First-principles data

PBE+U gives CsNaMnO3 (space group Cmcm) a ΔHf of -1.81 eV/atom.
PBEsol predicts that Na2TiCrO6 (space group P4/mmm) has a ΔHf of -2.10 eV/atom.
PBEsol gives In2Ga3N5 (space group R3m) a lowest Γ-point phonon frequency excluding acoustic modes (imaginary reported as negative) of 58.45 1/cm.
LDA gives Sr₂HfZrO₆ (space group P4/mmm) (remark: doubtful) a reciprocal of the direction-averaged inverse hole effective mass of 1.199 m_e.
LDA gives CaCu₂O₂ (space group I4₁/amd) (remark: doubtful: it includes the strain energy of another functional's geometry) a ΔHf of -1.58 eV/atom.
r²SCAN predicts that ordered Sc₀.₅In₀.₅N (space group Pmn2₁) (remark: without LO-TO splitting) has a maximum zone-center phonon frequency (no LO-TO splitting) of 626 1/cm.
PBE gives LiBiSe2 (space group P4mm) a ΔHf of -0.66 eV/atom.
HSE06@PBE gives CaAl₂HfO₆ (space group P4/mmm) a calculated band gap of 3.98 eV.
PBE predicts that TiNiSi4 (space group Amm2) (at 4 GPa) has a maximum distance from Ni to its first-shell neighbors of 2.715 Å and a relative volume change of -3.257 %.
revTPSS predicts that Ti₂TaAl₃ (space group Pmmm) (+3% biaxial strain in the (100) plane) has a calculated band gap of 0.00 eV.
As measured, Ge3N4 (phase not stated) has a formation enthalpy of -61.9 kJ/mol, or -0.0917 eV/atom (298 K). PBE predicts that beta-germanium nitride (started as P63/m) (remark: doubtful: it includes the strain energy of another functional's geometry) has a ΔHf of -0.02 eV/atom.
In experiments on Ag (P63/mmc), the volume is 18.04 Å³/atom (diffraction). PET-OMat-S (machine-learned potential) predicts that 4H hexagonal silver has a cell volume per atom of 17.8 A^3/atom.
PET-OMat-S (machine-learned potential) gives TiWAl₆ (space group C2/m) (remark: without LO-TO splitting) a maximum zone-center phonon frequency (no LO-TO splitting) of 367 1/cm.
PET-MAD-S 1.6 (machine-learned potential) gives ScTlGe (space group F4̄3m) (remark: without LO-TO splitting) a maximum zone-center phonon frequency (no LO-TO splitting) of 157 1/cm.
PBE+D3(BJ) predicts that ReSTe (space group P6̄m2) (at 2 GPa) has an a-axis length of 3.280 Å, a length of lattice vector c of 12.48 Å, a crystal density of 9.876 g/cm3, an average distance from each atom to its closest neighbor of 2.549 Å, a minimum distance from Re to its nearest neighbors of 2.392 Å and a maximum distance from Re to its first-shell neighbors of 2.706 Å.
PBEsol gives stannite Cu₂HgSnSe₄ (space group I4̄2m) (+4.5% uniaxial strain along [001], other dimensions held) (remark: doubtful) a stress along the uniaxial loading direction (positive for tension) of 3.219 GPa.